Formula & Symmetry & experiment & Functional & Volume [Å³/atom] \\
\hline
SrGa$_{2}$O$_{4}$ (strontium gallate) & P2$_{1}$/c, no. 14 & volume = 14.42 Å³/atom (diffraction) & B3LYP & 15 \\
orthorhombic zinc monoantimonide & - & volume = 24.41 Å³/atom (diffraction) & DFT (LDA) & 23 \\
Hf3Si2 & P4/mbm & - & rVV10 & 18 \\
zirconium nickel tin half-Heusler & - & volume = 19.04 Å³/atom (diffraction) & DFT (r2SCAN) & 19 \\
alpha-ThSi2-type lanthanum disilicide & - & - & SCAN & 22 \\
ZnS$_{2}$ (zinc disulfide) & Pa-3, no. 205 & - & vdW-DF3-opt2 & 18 \\
YGa$_{2}$ & P6/mmm, no. 191 & volume = 21.10 Å³/atom (diffraction) & hybrid DFT (HSE06) & 21 \\
β-barium orthotitanate & - & volume = 17.61 Å³/atom (diffraction) & SCAN & 18 \\
AlOCl (aluminum oxychloride) & Pmmn, no. 59 & volume = 16.71 Å³/atom (diffraction) & r²SCAN+D4 & 15 \\
Ti$_{2}$Ag & I4/mmm, no. 139 & - & DFT-PBE & 17 \\
hexagonal Laves phase CaMg$_{2}$ & - & volume = 28.74 Å³/atom (293 K, diffraction) & AM05 & 28 \\
GaV$_{4}$S$_{8}$ & F-43m, no. 216 & volume = 17.34 Å³/atom (diffraction) & AM05 & 17 \\